DFT results

Crystal & Space group & System & Functional & Calculated band gap [eV] & measured \\
\hline
monoclinic Hf₅ZrN₆ & C2/m & -2% biaxial strain in the (001) plane & PBE & 0.00 & - \\
trigonal SnSi₃C₂Ge₂ & P3m1 & - & PBEsol & 0.00 & - \\
orthorhombic GeSi₂N₄ & Imma & -2.4% biaxial strain in the (001) plane & PBE+D3 & 1.81 & - \\
trigonal S & P3₁21 & - & HSEsol & 2.71 & S (Fddd): band gap = 2.6 eV (300 K) \\
w-BN & P63mc & -3% uniaxial strain along [0001] & HSE06@PBE & 6.70 & unstrained BN (hexagonal, P63/mmc): band gap = 5.9 eV \\
orthorhombic GaVO₄ & Cmmm & at 15 GPa & GW (G0W0@PBE) & 1.56 & - \\
monoclinic Ba₂YCu₅S₆ & C2/m & +1.5% biaxial strain in the (100) plane, other dimensions held & PBE & 0.98 & - \\
WS2 & - & sheet, +1% biaxial strain in its plane & PBEsol & 1.80 & - \\
CaIrO3-type Ga₂O₃ & - & - & PBEsol & 1.48 & Ga2O3 (monoclinic, C2/m): band gap = 4.9 eV \\
wurtzite GaP & P63mc & - & GW (G0W0@LDA) & 2.10 & GaP (P63mc): band gap = 2.19 eV (nanostructure, film, 10 K, photoluminescence excitation) \\
Ga7AlP8 & P3m1 & -1% biaxial strain in the (0001) plane & HSE06@PBE & 2.07 & - \\
Sn4SSe7 & - & sheet & HSE06 & 1.42 & - \\